orthorhombic Hf$_2$Ti$_2$In (Pmmm), +2% biaxial strain in the (001) plane; PBEsol; volume per atom: 19.9 Å³ per atom
tetragonal Mn$_3$Pd$_4$In (I4/mmm), at 2 GPa; PBEsol (remark: not the ground state); volume per atom: 14.8 Å³ per atom
orthorhombic LaNiO$_3$ (Imma); PET-OMat-S (machine-learned potential); volume per atom: 11.7 Å³ per atom; vs experiment: LaNiO3 (R-3c): volume 11.25 Å³/atom (diffraction)
tetragonal VMo$_2$ (I4/mmm); PBEsol; volume per atom: 14.4 Å³ per atom
hexagonal Ba$_2$AuCuP$_2$ (P-6m2), at 6 GPa; r²SCAN; volume per atom: 22.8 Å³ per atom
Nb3Ir (Pm-3n), -0.5% uniaxial strain along [111]; r²SCAN; volume per atom: 17.0 Å³ per atom; vs experiment: unstrained Nb3Ir (Pm-3n): volume 16.89 Å³/atom (diffraction)
antiperovskite Co$_4$N; LDA; volume per atom: 9.6 Å³ per atom
rhombohedral MnB$_2$GeO$_6$ (R-3), no spin; PBEsol; volume per atom: 8.3 Å³ per atom
trigonal Co$_3$Pt$_2$ (P-3m1), +1.5% biaxial strain in the (0001) plane; EAM (force field); volume per atom: 13.1 Å³ per atom
orthorhombic In$_2$AsPS$_6$ (Pmmn); PET-OMAD-S (machine-learned potential); volume per atom: 23.2 Å³ per atom
hexagonal Sc$_3$GeN$_2$ (P6$_3$/mmc); PET-MAD-S 1.6 (machine-learned potential); volume per atom: 13.9 Å³ per atom
rhombohedral NbV$_2$C$_2$ (R-3m); r²SCAN; volume per atom: 11.1 Å³ per atom
rocksalt PuSb; r²SCAN; volume per atom: 31.6 Å³ per atom; vs experiment: volume 30.39 Å³/atom (diffraction)
monoclinic Pb$_2$Cd$_4$Se$_3$Te$_3$ (Cm); PBEsol; volume per atom: 32.0 Å³ per atom
orthorhombic AlIn$_2$N$_2$P (Imm2); SevenNet-l3i5 (machine-learned potential); volume per atom: 17.0 Å³ per atom
Sn5S7 (P-3m1), +0.8% biaxial strain in the (0001) plane; rev-vdW-DF2; volume per atom: 23.5 Å³ per atom
Ba4Sr3MgSn4 (Pm); PET-OMat-S (machine-learned potential); volume per atom: 39.8 Å³ per atom
tetragonal Cu$_2$SrSnSe$_4$ (I-42m), at 2 GPa; r²SCAN; volume per atom: 23.9 Å³ per atom
monoclinic Ti$_2$SiGe (C2/m), -1% biaxial strain in the (100) plane; r²SCAN; volume per atom: 15.1 Å³ per atom
orthorhombic PbZnSe$_2$ (Pmmn); r²SCAN+rVV10; volume per atom: 27.0 Å³ per atom
rhombohedral LaInS$_2$ (R-3m), +1.5% biaxial strain in the (0001) plane; PBEsol; volume per atom: 28.0 Å³ per atom
rhombohedral Sc$_2$GeAt$_2$ (R-3m); r²SCAN+D3(BJ); volume per atom: 29.7 Å³ per atom
monoclinic PtAuIn$_3$ (P2/m); PET-OMat-S (machine-learned potential); volume per atom: 22.1 Å³ per atom
orthorhombic Sc$_6$ZnAl$_5$ (Cmmm); PET-OMat-S (machine-learned potential); volume per atom: 19.3 Å³ per atom
monoclinic MnFe$_4$ (C2/m), +2.4% biaxial strain in the (001) plane; PBEsol; volume per atom: 11.3 Å³ per atom
orthorhombic Al$_5$As$_4$Sb (Imm2), +1.2% biaxial strain in the (001) plane; LDA; volume per atom: 23.9 Å³ per atom
tetragonal MoRu$_3$Si$_2$ (P4/mmm); PBEsol; volume per atom: 13.0 Å³ per atom
Ta4SnC2S (P-6m2); PET-MAD-S 1.6 (machine-learned potential); volume per atom: 14.7 Å³ per atom
tetragonal MgScTi$_4$Ni$_6$ (I4/mmm), -0.8% uniaxial strain along [110]; MACE-MPA-0 (machine-learned potential); volume per atom: 14.3 Å³ per atom
Mg4Pt2Ag (R-3m), -1.6% biaxial strain in the (0001) plane; r²SCAN; volume per atom: 17.6 Å³ per atom
orthorhombic Sn$_5$C$_4$O (Immm), +1.5% biaxial strain in the (001) plane; PBEsol; volume per atom: 14.0 Å³ per atom
SnGeSe2 (C2); SCAN+rVV10; volume per atom: 25.1 Å³ per atom